Simulation summary

GGA-PBE run on In2GaAlSb4 in Pmm2 finished: unit cell dimension a = 4.545 angstrom, cell parameter along the b axis = 9.089 angstrom, c = 6.434 angstrom, density ρ = 5.081 g/cc, mean nearest-neighbour distance = 2.753 angstrom
B3LYP run on HfSnSSe3 in P3m1, at 3 GPa finished: computed direct gap Eg,dir = 2.291 eV
GGA-PBE run on NaAsF4 in Cmmm (remark: doubtful) finished: hole conductivity effective mass (directional harmonic mean) = 2.875 m_0
r2SCAN+D3(BJ) run on SnSe2 in Ibam finished: density ρ = 4.665 g/cc, mean nearest-neighbour distance = 2.553 angstrom, unit cell dimension a = 6.358 angstrom, cell parameter along the b axis = 9.315 angstrom, c = 6.651 angstrom, average of the 4 shortest interatomic distances from the Sn site = 2.553 angstrom; vs experimental value: SnSe2 (trigonal, P-3m1): density 6.01 g/cm³
GGA-PBE run on Zr4Co7Ge6 in Im-3m, +1% uniaxial strain along [110], other dimensions held finished: mean nearest-neighbour distance = 2.523 angstrom, smallest first-neighbour distance of cobalt = 2.433 angstrom, largest Co–ligand distance in the first coordination shell = 2.529 angstrom
GGA-PBE run on AgSbSe2 in R-3m (remark: doubtful) finished: density of states within about 0.2 eV of the Fermi energy = 0.121 states/eV per atom
GGA-PBEsol run on calcium bromide (CaBr2) in Pnnm, on the lattice of CaCl2 finished: orientationally averaged electronic relative permittivity εr,∞ = 3.655, isotropically averaged refractive index n(λ → ∞) = 1.912
r²SCAN run on ZrMo5N6 in C2/m, +0.8% biaxial strain in the (001) plane finished: largest N–ligand distance in the first coordination shell = 2.288 angstrom, relative change in the (001) interplanar spacing = -0.445 %
r²SCAN run on CsCl-type CsBr in Pm-3m finished: temperature of fusion (T_fus) = 744.2 K; vs experimental value: melting point 636.9 °C
optB88-vdW run on PtReS4 in P2/m finished: heat of formation = -0.46 eV/atom
rVV10 run on rhombohedral graphite (carbon), started as C2/m finished: compression modulus = 156 GPa; vs experimental value: C (diamond, Fd-3m): bulk modulus 443 GPa (298 K)
HSEsol run on AlTaSe2Te2, nanosheet (remark: doubtful: this k-mesh is coarse for a metal) finished: WF = 5.10 eV
GGA-PBEsol run on Ge2N2O in Cmc2_1, +0.5% biaxial strain in the (001) plane finished: mean atomic volume = 14.0 Å^3/atom; vs experimental value: unstrained Ge2N2O (Cmc21): volume 13.68 Å³/atom (diffraction)
PBE+U run on Ca3MnVO6 in R-3c finished: magnetic moment per atom = 0.36 μB/atom
GGA-PBE run on Ni4Zn in R-3m, -2.4% uniaxial strain along [0001] finished: magnetic moment per atom = 0.33 μB/atom
r2SCAN+rVV10 run on Ga2AsSb in R3m, +1.5% uniaxial strain along [0001] finished: density of states within about 0.2 eV of the Fermi energy = 0.015 states/eV per atom
MACE-MPA-0 (machine-learned potential) run on LuTlSSe in R3m finished: c44 = 24.60 GPa, Hill-averaged Poisson ratio = 0.232, aggregate compressional wave velocity VP = 3.139 km s⁻¹, isotropic aggregate VS = 1.855 km s⁻¹, θD from the mean sound velocity = 203.8 K
SevenNet-0 (machine-learned potential) run on InGa2AlSb4 in Pmm2, -0.75% biaxial strain in the (100) plane finished: mean atomic volume = 31.5 Å^3/atom
r²SCAN run on InAl2Sb3 in P3m1 finished: mean atomic volume = 31.3 Å^3/atom
GGA-PBE run on hexagonal lithium iodate finished: minimum optical phonon frequency ω_min at the Γ point (imaginary modes negative) = 81.66 1/cm, orientationally averaged electronic relative permittivity εr,∞ = 3.639, isotropically averaged refractive index n(λ → ∞) = 1.908, linear birefringence (e-ray index minus o-ray index) = -0.142; vs experimental value: electronic permittivity 3.61 (in the basal plane, measured optical dielectric tensor), refractive index 1.883 (hexagonal, at 633 nm), size of the birefringence 0.15 (α, single crystal, approximate, no - ne)
GGA-PBEsol run on CsSnClI2 in Pmmm, +0.5% biaxial strain in the (001) plane finished: unit cell dimension a = 4.537 angstrom, cell parameter along the b axis = 5.460 angstrom, c = 8.252 angstrom, density ρ = 4.393 g/cc, mean nearest-neighbour distance = 3.169 angstrom, smallest first-neighbour distance of tin = 2.730 angstrom
PET-MAD-S 1.6 (machine-learned potential) run on WSiC2 in P3m1 finished: heat of formation = 0.16 eV/atom
GGA-PBEsol run on GeSb2SeTe3, sheet (remark: doubtful) finished: ionization energy = 4.51 eV
GGA-PBE run on ZrCo2P12 in C2/c finished: heat of formation = -0.44 eV/atom